Computed values

* hexagonal GeO2: DFT (PBE) V/N 14.4 A^3/atom; vs experiment: volume 13.53 Å³/atom (diffraction)
* epsilon-HfH2 [I4/mmm]: PBE+SOC V/N 8.7 A^3/atom; vs experiment: volume 8.79 Å³/atom (diffraction)
* trigonal SnHf3O8 [P3m1]: DFT (PBEsol) V/N 29.5 A^3/atom
* rhombohedral As2Se3 [R-3m]: DFT (LDA) V/N 21.8 A^3/atom; vs experiment: As2Se3 (P21/c): volume 25.93 Å³/atom (diffraction)